DFT results

1. Al3In3NP5 in P3m1, No. 156, at 1.5 gigapascals: r2SCAN meta-GGA (remark: without LO-TO splitting) highest zone-center phonon 532 cm-1
2. GeSn3O4 in Amm2: r²SCAN+rVV10 (remark: without LO-TO splitting) highest zone-center phonon 492 cm-1
3. wolframite-type MoMgO4, (001) biaxial strain, ε = -1.2%: HISS computed band gap 4.64 eV [experimental value: MoMgO4 (C2/m): optical gap = 4.97 eV (the energy at which the edge's Urbach tails converge, from 100 to 500 K, by optical absorption, on a single crystal)]
4. YBi3O4Se2 in Amm2, +1% biaxial strain in the (001) plane, other dimensions held: DFT (PBEsol) static dielectric constant 101.9
5. Lu2Ge2O7 in C2/m, No. 12: MACE-MPA-0 (machine-learned potential) bulk modulus 142 GPa
6. Sr3NF3 in P21/m, No. 11: HSE06 hybrid DFT formation energy -2.79 eV/atom
7. ordered Cd0.5Zn0.5S in Pmn21, No. 31: HSE06 hybrid DFT computed band gap 2.59 eV
8. L12 Ni3Ti in Pm-3m, No. 221: DFT (PBEsol) elastic constant C44 134.1 GPa, Poisson's ratio (Hill average) 0.283, longitudinal speed of sound in a polycrystal 6.632 km/s, transverse speed of sound in a polycrystal 3.649 km/s, elastic Debye temperature 540.2 K
9. Ba2SeH2 in P-3m1, No. 164, at 8 gigapascals: DFT (PBEsol) lowest optical phonon at the zone centre (negative if imaginary) 83.84 cm⁻¹, mean electronic relative permittivity 5.340, long-wavelength refractive index (mean over directions) 2.311, birefringence (extraordinary less ordinary index) -0.013
10. MgZnSe2 in P-4m2, +1.5% biaxial strain in the (001) plane: mBEEF volume 24.9 Å³/atom
11. BiYNa2Se4 in P2/m, No. 10: r2SCAN meta-GGA (remark: without LO-TO splitting) highest zone-center phonon 203 cm-1
12. ordered Cd0.4Hg0.6Te in R3m, No. 160: r2SCAN meta-GGA lowest optical phonon at the zone centre (negative if imaginary) 16.35 cm⁻¹